crystal & space group & measured & functional & bulk modulus B [GPa] \\
\hline
tetragonal As2OSrTi2 & P4/mmm & - & r2SCAN & 79 \\
Bi2SiO5 & Cmc21 & Bi2SiO5 (monoclinic ferroelectric, Cc): bulk modulus = 69 GPa (300 K, high-pressure synchrotron powder XRD) & r2SCAN & 75 \\
hexagonal MoSSe & P-6m2 & - & r²SCAN+rVV10 & 54 \\
hexagonal CHf2Mg & P6_3/mmc & - & r2SCAN & 105 \\
Ba2Al2Bi3 & C2/m & - & r²SCAN+rVV10 & 31 \\
orthorhombic In6NbTi5 & Immm & - & r2SCAN & 100 \\
orthorhombic AgO8P2Pd2 & Fddd & - & r2SCAN & 91 \\
monoclinic FeScSi2Ti & C2/m & - & r2SCAN & 123 \\